At the r²SCAN level, AuBa6P in P-31c, No. 163 shows a quadrupole coupling size (Au) of 17.6 MHz, a highest NQR line (Au) of 8.78 MHz and a field gradient Vzz (P) of -0.61 ×10²¹ V/m².

At the DD-RSH-CAM level, a Se vacancy defect in ThCuTlSe3 in Cmcm, No. 63 (Wyckoff position 8f (0, 0.37, 0.57)) shows a transition level above valence band (+2/+1) of 1.28 eV, a transition level below conduction band (+2/+1) of 1.06 eV, a transition level above valence band (+1/0) of 1.58 eV, a transition level below conduction band (+1/0) of 0.77 eV, a transition level above valence band (0/-2) of 2.21 eV and a transition level below conduction band (0/-2) of 0.13 eV.

At the GW (G₀W₀@r²SCAN) level, CdCu2GeS4 in I-42m, No. 121 shows a theoretical least direct gap of 1.55 eV, a theoretical band gap with spin-orbit coupling of 1.52 eV and a theoretical least direct gap with spin-orbit coupling of 1.52 eV. In the lab, CdCu2GeS4 (orthorhombic wurtzite-like, Pmn21) shows a band gap of 2.05 eV (quoted from earlier experiment). In the lab, CdCu2GeS4 (orthorhombic, Pmn21) shows a band gap of 2.05 eV.

At the r²SCAN+SOC level, Fe2BaC2 in I4/mmm, No. 139 shows an orbital moments (spins along c, Fe) of 0.017 μB and an orbital moments (spins along a, Fe) of 0.041 μB.

According to r²SCAN+rVV10, NiSi(001) (Pnma) on an Y3Al5O12(110) (Ia-3d) substrate (remark: this method failed a lab check: work of separation) has a work of separation of 1.89 J/m².

At the r²SCAN+rVV10 level, PaOBr in P2/m, No. 10 shows an electron mass (along b) of 1.3 m_e and an electron mass (along a) of 14 m_e.

At the r²SCAN level, AlSr2 in I4/mmm, No. 139 shows a plasma frequency of 3.12 eV, a rms Fermi velocity of 5.88 ×10⁵ m/s, a resistivity times mean free path of 31.6 ×10⁻¹⁶ Ω m², a lowest plasma frequency of 1.34 eV, a highest plasma frequency of 3.70 eV and a resistivity times mean free path along best axis of 23.2 ×10⁻¹⁶ Ω m².

At the r²SCAN+SOC level, MnBaSi in Cmcm, No. 63 shows a magnetic anisotropy constant of 0.28 MJ/m³ and a magnetic anisotropy energy of 0.16 meV per magnetic atom.

At the r²SCAN+rVV10 shifted to the HSE06 gap level, VCsSe2S in P-1, No. 2 shows a refractive index at long wavelengths of 2.68, an electronic permittivity of 7.28, a refractive index at 589 nm of 3.26, a birefringence at long wavelengths of 0.752, a birefringence at 589 nm of 0.923 and an onset of direct absorption at 1 per μm of 1.60 eV.

At the r²SCAN with HSE06 band edges level, W incorporated on the vanadium sublattice in VBa2N3 in Cmce, No. 64 (remark: further charges may be stable) shows a transition level below conduction band (+1/0) of 0.06 eV.

According to r²SCAN, the Mössbauer hyperfine parameters of 197Au in AuIr5Y6 in Cmmm, No. 65 has a quadrupole splitting (Au) of 0.13 mm/s.

According to r²SCAN+rVV10 and r²SCAN, orthorhombic SiS2 in Ibam has a hole polaron mass of 2.2 m_e.

According to r²SCAN, InSr5 in C2/m, No. 12 has a field gradient Vzz (In) of 4.73 ×10²¹ V/m², a field gradient's asymmetry (In) of 0.63, a quadrupole coupling size (In) of 88.2 MHz and a highest NQR line (In) of 14.2 MHz.

According to r²SCAN+rVV10, AuLaTe2 in Pbcm, No. 57 has a field gradient Vzz (Au) of 37.6 ×10²¹ V/m² and a field gradient's asymmetry (Au) of 0.36.

At the r²SCAN+rVV10 with HSE06 band edges level, a Fe(100) (Im-3m)/BP(100) (F-43m) Schottky contact (remark: this method failed a lab check: a barrier's change between two metals on one substrate) shows an electron barrier of 1.03 eV and a hole barrier of 0.91 eV.

At the r²SCAN level, OsTiP in P-62m, No. 189 shows a quadrupole coupling size (Os) of 66.0 MHz and a highest NQR line (Os) of 33.6 MHz.

According to r²SCAN shifted to the HSE06 gap, Rb2KHg3F12 in P-1 has a theoretical onset above band gap of 0.46 eV, an onset of direct absorption at 10 per μm of 2.02 eV, a direct absorption at 589 nm of 15 per μm and an efficiency of an ideal solar cell 0.5 μm thick by direct absorption of 12.4 %.

At the r²SCAN level, Au3Pd2Am in P6/mmm, No. 191 shows a quadrupole coupling size (Au) of 314 MHz and a highest NQR line (Au) of 178 MHz.

At the r²SCAN level, the Mössbauer hyperfine parameters of 121Sb in BiAg2SbSe4 in I-4m2, No. 119 shows a quadrupole coupling (Sb) of -1.54 mm/s and a field gradient Vzz (Sb) of 3.52 ×10²¹ V/m².

At the r²SCAN+SOC level, CoIr in Pmmn shows an orbital moments (spins along c, Ir) of 0.008 μB, an orbital moments (spins along b, Co) of 0.095 μB and an orbital moments (spins along b, Ir) of 0.045 μB.

According to r²SCAN+SOC, Rh2IrPt9 in P4/mmm has a magnetic anisotropy constant of -0.28 MJ/m³, a magnetic anisotropy energy of -0.077 meV per magnetic atom and a spin magnetisation of 0.16 T.

At the r²SCAN level, SrIrIn4 in Pmma shows a quadrupole coupling size (Ir) of 26.0 MHz and a highest NQR line (Ir) of 14.5 MHz.

According to r²SCAN+SOC, W3Se2S4 in P3m1 (remark: The undoped crystal's own electrons and holes change the coefficient by 10 μV/K or more up to 10¹⁹ per cm³ at 900 K, and the second set's often at heavier doping and lower temperature too. Those values hang on the gap, and on giving electrons and holes the same relaxation time. r2SCAN usually makes a gap too narrow. HSE06 gives these bands a gap of 1.06 eV) has a undoped conductivity over relaxation time (c, 600 K) of 5.3e-05 ×10¹⁸ per Ω m s and a undoped conductivity over relaxation time (c, 900 K) of 0.0028 ×10¹⁸ per Ω m s.

At the r²SCAN+rVV10 level, Ga2AsP(001) (P-4m2) [zincblende (100)] on a Bi2TeO6(010) (Cmce) substrate shows a shortest distance across of 1.63 Å.